CdCu5O6 in P3m1, No. 156, P = 8 GPa / PBE / cell length a 3.148 Å / c lattice constant 16.39 Å / ρ 6.210 g/cm³ / average nearest-neighbor distance ⟨dNN⟩ 1.933 Å / average distance from the Cu site to its 4 nearest neighbors 1.938 Å
In3As2P in P3m1, No. 156 / PBEsol / cell length a 4.256 Å / c lattice constant 10.43 Å / ρ 5.328 g/cm³ / average nearest-neighbor distance ⟨dNN⟩ 2.591 Å
Zn2NCl in P3m1, No. 156, (0001) plane strained biaxially by +3% / HSE06 / calculated VBM–CBM gap 1.17 eV; vs experiment: unstrained Zn2NCl (Pna21): band gap 3.21 eV
MgZnTe2 in P-4m2, No. 115, (110) plane strained biaxially by +0.8% / HSE06@PBE / calculated minimum direct band gap 2.190 eV
antimony telluride, isolated sheet / PBE (remark: without LO-TO splitting) / top zone-centre optical mode 169 cm-1
Sr2SeSO2 in Cm, No. 8 / SevenNet-0 (machine-learned potential) (remark: doubtful: the cells may differ in a second way, such as a distortion that only some of them made, so their differences needn't come from the stated change) / atomic volume 23.1 Å^3/atom
Si3Ge2Sn in Imm2, No. 44, (001) plane strained biaxially by -2.4% / r2SCAN / cell length a 3.916 Å / b 3.935 Å / c lattice constant 17.46 Å / ρ 4.299 g/cm³ / average nearest-neighbor distance ⟨dNN⟩ 2.409 Å / minimum first-shell distance around Sn 2.535 Å
titanium dioxide in P6222, No. 180, (10-10) plane strained biaxially by +1% / optB88-vdW / E_strain 1.014 meV per atom / average in-plane normal stress (+ tensile, − compressive) 0.811 GPa